formula; symmetry; case; method; result
ZrGeSb; P4/nmm; -; r²SCAN; net moment 0.00 μB/atom
KTi5Se8(20-1) surface; C2/m; -; r²SCAN; work function 3.38 eV
Be3(PO4)2; Fdd2; -; HSE06; energy of formation -2.63 eV/atom
ScWOs(121) surface; Imma; -; r²SCAN; work function 4.02 eV
TiSn4Ge3O12; R-3; -; DD-RSH-CAM with spin-orbit coupling; calculated band gap 3.82 eV
K2MgPd3S2; P-3m1; -; r²SCAN; calculated band gap 0.16 eV
MgTe2O5(011) surface; Pbcn; -; r²SCAN; surface energy 0.52 J/m2
CsLa2Ir2Si7; Cmcm; -; GGA-PBEsol; bulk modulus 40 GPa
AlB3O6; C2/m; -; HSE06; calculated least direct gap 7.21 eV
BiTe; P-3m1; -; GGA-PBEsol; bulk modulus 38 GPa
Ti3Mo2Ru2; R-3m; (10-10) surface; r²SCAN; surface energy 2.93 J/m2
BiInS3; Pnma; -; r2SCAN+rVV10; "density 6.11 g/cm³; energy above competing phases 43 meV/atom; cohesive energy 3.46 eV/atom"
CaIrO3; C2/m; -; r²SCAN; "mean surface energy of the equilibrium shape 1.15 J/m²; share of the equilibrium shape on its main form of face 31 %; flatness of the equilibrium shape 1.31; elongation of the equilibrium shape 1.05; sphericity of the equilibrium shape 0.88; formation energy of a 5 nm particle -1.695 eV per atom"
Sc2ZrTaRu4(100) surface; P4/mmm; -; r²SCAN; surface energy 2.47 J/m2
Ti2FeHg; P4/nmm; -; r²SCAN; net moment 0.00 μB/atom
NaZrPd6; P4/mmm; (100) surface; r²SCAN; work function 3.40 eV
TlBiO3(112) surface; Pcca; -; r2SCAN+rVV10; surface energy 0.73 J/m2
BiVS3; Pnma; -; r2SCAN+rVV10; bulk modulus 49 GPa
Na2Zr10Bi2N5; I-4m2; -; r²SCAN; net moment 0.00 μB/atom
Cs2RbLuH6; I4/m; -; an estimate of Ce³⁺'s light (PBEsol ΔSCF and a learned potential's force constants, scaled to measurement); estimated energy of Ce³⁺'s 5d-4f emission 1.61 eV
MgB2C2; Pbcm; -; HSE06; calculated least direct gap 1.76 eV
CsNbTeO6; Imma; -; GGA-PBEsol; volume 15.3 Å³/atom
LiTi16Ta5C14O9(0001) surface; P31m; -; r²SCAN; surface energy 0.28 J/m2
Cu2Te2Se; P-1; -; r²SCAN; "density 6.28 g/cm³; energy above competing phases 105 meV/atom; cohesive energy 2.98 eV/atom; states at Fermi level 0.22 per eV per atom"